[r2SCAN+rVV10] Fr2NaPmCl6 (space group Fm-3m): cell volume per atom = 32 Å^3/atom
[r²SCAN] SrCa5Mg3 (space group P63/mcm): cell volume per atom = 37 Å^3/atom
[r²SCAN] orthorhombic Ta3V2W3 (space group Immm, No. 71): cell volume per atom = 16 Å^3/atom
[r2SCAN+rVV10] Rb3La2NpSe6 (space group C2/m): cell volume per atom = 33 Å^3/atom
[r²SCAN] Ba3Au8 (space group Immm): cell volume per atom = 27 Å^3/atom
[r²SCAN] monoclinic SrGaPaO5 (space group C2/c, No. 15): cell volume per atom = 16 Å^3/atom
[r2SCAN+rVV10] triclinic C13H10N4O (space group P-1, No. 2): cell volume per atom = 9 Å^3/atom
[r2SCAN+rVV10] rhombohedral indium sesquiselenide (space group R-3c, No. 167): cell volume per atom = 26 Å^3/atom; vs experiment: In2Se3 (R-3m): volume 27.85 Å³/atom (diffraction)
[r²SCAN] orthorhombic CuSi (space group Pnma, No. 62): cell volume per atom = 14 Å^3/atom
[r²SCAN] orthorhombic MgRu2Si (space group Cmcm, No. 63): cell volume per atom = 14 Å^3/atom
[r²SCAN] cubic ordered Hf0.5Zr0.5Zn2 (space group F-43m, No. 216): cell volume per atom = 16 Å^3/atom
[r2SCAN+U] trigonal LiPbCeBr6 (space group P-31c, No. 163): cell volume per atom = 33 Å^3/atom
[r2SCAN+rVV10] C10H12N4OS (space group P-1): cell volume per atom = 9 Å^3/atom
[r2SCAN+rVV10] hexagonal Ba2Pd2SbAs (space group P-6m2, No. 187): cell volume per atom = 28 Å^3/atom
[r²SCAN] HfTi6Bi (space group Amm2): cell volume per atom = 19 Å^3/atom
[r²SCAN] orthorhombic Hf2AlSi2 (space group Immm, No. 71): cell volume per atom = 17 Å^3/atom
[r2SCAN+rVV10] orthorhombic TlSi3As3 (space group Pbam, No. 55): cell volume per atom = 24 Å^3/atom
[r²SCAN] orthorhombic SrYAgSe2S (space group Cmcm, No. 63): cell volume per atom = 25 Å^3/atom
[r2SCAN+rVV10] tetragonal RaAtF (space group P4/nmm, No. 129): cell volume per atom = 32 Å^3/atom
[r²SCAN] monoclinic AcSnF7 (space group P21, No. 4): cell volume per atom = 18 Å^3/atom
[r2SCAN+rVV10] hexagonal MnNb3Se8 (space group P-6m2, No. 187): cell volume per atom = 22 Å^3/atom
[r²SCAN] orthorhombic WRu2Ir (space group Cmcm, No. 63): cell volume per atom = 14 Å^3/atom
[r²SCAN] monoclinic Y6RhP2S3 (space group C2/m, No. 12): cell volume per atom = 22 Å^3/atom
[r2SCAN+U] Al4Cr2O9 (space group P-3c1): cell volume per atom = 9 Å^3/atom